First-principles data

At the GGA-PBE level, BaCdO2 (space group P4/mmm) shows a density ρ of 6.373 g/cc, a mean nearest-neighbour distance of 2.620 Å, a mean nearest-neighbour (NN) distance of barium for a coordination number of 6 of 2.638 Å and a mean nearest-neighbour (NN) distance of cadmium for a coordination number of 6 of 2.638 Å. According to LDA, a sheet of α-GeSe (space group Pnma) (1 layer) has a cleavage energy E_cl of 0.43 J m⁻². According to LDA (VWN), rock-salt ZrC has a mean density of states in a window of roughly ±0.4 eV centred on E_F of 0.160 states/eV per atom. At the PET-OMat-S (machine-learned potential) level, L10 CoPt (space group P4/mmm) shows a cell volume per atom of 13.4 A^3/atom. Experimentally, it has a volume of 13.34 Å³/atom (diffraction). At the r²SCAN level, InGa3B2P6 (space group P3m1) shows a computed largest eigenvalue gap in the neighborhood of the Fermi level of 0.418 eV and a computed energy gap between occupied and unoccupied states of 0.418 eV. According to LDA, HfNbW4Zr2Si8 (space group Pm) (remark: doubtful: it includes the strain energy of another functional's geometry) has a ΔE_f of -0.42 eV atom⁻¹. At the GGA-PBE level, MnVO4 (100) (space group Cmmm) (6.4 Å thick) shows a magnetization M of 0.67 μ_B/atom. According to PBE+U, NiO (space group R-3m) has a maximum atom-resolved spin moment of 1.601 μ_B. Measurements on NiO (R-3m) find an ordered moment of 2 μB (rhombohedral, for Ni, neutron diffraction).